At the DFT (r2SCAN) level, a neutral Zr interstitial (Zr$_{i}$) in Zr$_2$N$_2$O (I4/mmm) (25-atom cell) (remark: doubtful: the moment doesn't fit the electron count, so bands are partly filled on this k-mesh) shows a calculated widest gap near the Fermi level of 1.497 eV and a calculated gap between filled and empty levels of 0.000 eV.
According to RS-DDH, Nb on the Ta site (Nb$_{Ta}$) in thoreaulite (Ta$_2$SnO$_6$) (1 in 8) has a calculated widest gap near the Fermi level of 3.203 eV and a calculated gap between filled and empty levels of 3.203 eV.
Experimentally, CuAlTe2 (I-42d) has a band gap of 2.06 eV (chalcopyrite, 300 K). At the SG4 level, CuAlTe$_2$ (I$\bar{4}$2d) shows a calculated widest gap near the Fermi level of 1.188 eV and a calculated gap between filled and empty levels of 1.188 eV.
In the lab, undoped V2O5 (Pmmn) shows a band gap of 2.3 eV. According to DD-RSH-CAM, As on the vanadium site (As$_{V}$) in α-V$_2$O$_5$ (6.25% As) has a calculated widest gap near the Fermi level of 4.314 eV and a calculated gap between filled and empty levels of 4.314 eV.
Experimentally, HgSe (F-43m) has a band gap of 0.0 eV (zero-gap material). According to HSE06+D3(BJ), cinnabar-type HgSe has a calculated widest gap near the Fermi level of 1.544 eV and a calculated gap between filled and empty levels of 1.544 eV.
At the HSEsol level, Ga$_4$GeSb$_2$Te (I$\bar{4}$2m) shows a calculated widest gap near the Fermi level of 0.765 eV and a calculated gap between filled and empty levels of 0.765 eV.
According to TASK, a neutral Ge vacancy (next to 2 S and 4 Se) in Sn2Ge3S2Se3 (Cm) (30-atom cell) has a calculated widest gap near the Fermi level of 0.489 eV and a calculated gap between filled and empty levels of 0.000 eV.
According to hybrid DFT (HSE06), Pb$_3$CdS$_2$Se$_2$ (R$\bar{3}$m) has a calculated widest gap near the Fermi level of 0.974 eV and a calculated gap between filled and empty levels of 0.974 eV.
According to DD-r2SCANH, In$_2$Ga$_3$AlAs$_6$ (Pmm2) has a calculated widest gap near the Fermi level of 1.097 eV and a calculated gap between filled and empty levels of 1.097 eV.
At the HISS level, MnZn$_2$O$_3$ (Cc) shows a calculated widest gap near the Fermi level of 2.772 eV, a calculated gap between filled and empty levels of 2.772 eV and a largest spin moment on one atom of 4.244 μB.
At the hybrid DFT (HSE06) level, Sb on the Pb site (Sb$_{Pb}$) (site 2 of 3) in ordered PbS$_{0.25}$Se$_{0.75}$ (Imm2) (1 in 16) shows a calculated widest gap near the Fermi level of 0.459 eV and a calculated gap between filled and empty levels of 0.000 eV.
At the hybrid DFT (HSE06) level, Si on the Ga site (Si$_{Ga}$) in InGaTe$_3$ (P2$_1$/c) (1 in 8) shows a calculated widest gap near the Fermi level of 1.194 eV and a calculated gap between filled and empty levels of 0.000 eV.
At the GFN1-xTB (tight binding) level, As substituting for S in a sheet of ZrS2 (1 in 24) shows a calculated widest gap near the Fermi level of 0.411 eV and a calculated gap between filled and empty levels of 0.000 eV.
According to GLLB-SC, Pt on the Ca site (Pt$_{Ca}$) in CaGeO$_3$ perovskite (Pnma) (1 in 8) has a calculated widest gap near the Fermi level of 2.272 eV and a calculated gap between filled and empty levels of 2.272 eV.
According to hybrid DFT (HSE06), Bi on the Sn site (Bi$_{Sn}$) in MgAg$_2$SnSe$_4$ (I$\bar{4}$2m) (1 in 4) has a calculated widest gap near the Fermi level of 0.516 eV and a calculated gap between filled and empty levels of 0.000 eV.
According to r2SCAN+rVV10, a neutral Cl interstitial in KLiMnCl6 (P312) (27-atom cell) has a calculated widest gap near the Fermi level of 0.997 eV and a calculated gap between filled and empty levels of 0.000 eV.
At the DFT (PBEsol) level, Si on the B site (Si$_{B}$) in Li$_2$B$_2$S$_5$ (Cmcm) (1 in 8) (remark: doubtful) shows a calculated widest gap near the Fermi level of 1.089 eV.
As measured, undoped CaTiO3 (Pnma) has a band gap of 3.6 eV (approximate). According to hybrid DFT (HSE06), Ag on the Ti site (Ag$_{Ti}$) in orthorhombic CaTiO$_3$ (1 in 8) (remark: doubtful) has a calculated widest gap near the Fermi level of 1.376 eV, a net spin moment of the cell of 0.500 μB and a largest spin moment on one atom of 0.200 μB.
According to DD-r2SCANH, SeS (P2$_1$2$_1$2$_1$) has a calculated widest gap near the Fermi level of 2.409 eV and a calculated gap between filled and empty levels of 2.409 eV.
At the vdW-DF-C09 level, ScGaO$_3$ (P6$_3$/mmc) shows a calculated widest gap near the Fermi level of 2.085 eV and a calculated gap between filled and empty levels of 2.085 eV.
At the hybrid DFT (HSE06) level, Ga substituting for Ge (site 2 of 2) in BeZnGe2N4 (I-4) (1 in 10) shows a calculated widest gap near the Fermi level of 3.772 eV and a calculated gap between filled and empty levels of 0.000 eV.
At the hybrid DFT (HSE06) level, Cs on the Rb site (Cs$_{Rb}$) in ordered Rb$_{0.5}$K$_{0.5}$C (Pnma) (1 in 8) shows a calculated widest gap near the Fermi level of 4.958 eV and a calculated gap between filled and empty levels of 4.958 eV.
At the TASK level, a Hf atom occupying a Ba lattice site in BaNiO3 (P6_3mc) (1-in-6 replacement) shows a calculated widest gap near the Fermi level of 0.986 eV and a calculated gap between filled and empty levels of 0.000 eV.
According to hybrid DFT (HSE06), Ga substituting for B in LiCa4B3N6 (Im-3m) (1 in 6) has a calculated widest gap near the Fermi level of 2.896 eV and a calculated gap between filled and empty levels of 2.896 eV.
According to HSE06+D3(BJ), a neutral Hf-site vacancy (V$_{Hf}$) in Cu$_2$HfBr$_6$ (R$\bar{3}$) (36-atom cell) has a calculated widest gap near the Fermi level of 1.580 eV, a calculated gap between filled and empty levels of 0.128 eV, a net spin moment of the cell of 4 μB and a largest spin moment on one atom of 0.385 μB.
According to hybrid DFT (HSE06), a neutral Se-site vacancy (V$_{Se}$) (site 4 of 4) in Ge$_8$S$_3$Se$_4$Te (Pm) (32-atom cell) has a calculated widest gap near the Fermi level of 0.733 eV and a calculated gap between filled and empty levels of 0.733 eV.
According to hybrid DFT (HSE06), As on the Se site (As$_{Se}$) (next to 4 Zn) in Cd$_2$Zn$_2$SSe$_3$ (P3m1) (1 in 12) (remark: doubtful: the k-mesh, or the interpolation on it, may be too coarse) has a calculated widest gap near the Fermi level of 1.625 eV.
In the lab, undoped Mg2PN3 (Cmc21) shows an optical gap of 5.0 eV (at an unstated temperature, by diffuse reflectance spectroscopy). At the hybrid DFT (HSE06) level, Co on the P site (Co$_{P}$) in Mg$_2$PN$_3$ (Cmc2$_1$) (25% Co) shows a calculated widest gap near the Fermi level of 2.221 eV and a calculated gap between filled and empty levels of 2.209 eV.
According to hybrid DFT (HSE06), C substituting for Si in SnGe5Si2 (Amm2) (1 in 8) has a calculated widest gap near the Fermi level of 0.219 eV and a calculated gap between filled and empty levels of 0.219 eV.
According to EV93, CsMg$_4$SbBi$_2$ (P4/mmm) has a calculated widest gap near the Fermi level of 0.910 eV and a calculated gap between filled and empty levels of 0.910 eV.
As measured, undoped MgTe (phase not stated) has a band gap of 3.49 eV. According to HISS, Cd substituting for Mg in MgTe (R-3m) (1 in 14) has a calculated widest gap near the Fermi level of 3.077 eV and a calculated gap between filled and empty levels of 3.077 eV.
According to hybrid DFT (HSE06), Be on the Cu site (Be$_{Cu}$) in 3R-LaCuO$_2$ (12.5% Be) (remark: doubtful: the moment doesn't fit the electron count, so bands are partly filled on this k-mesh) has a calculated widest gap near the Fermi level of 3.586 eV, a calculated gap between filled and empty levels of 0.000 eV, a net spin moment of the cell of 0.750 μB and a largest spin moment on one atom of 0.015 μB.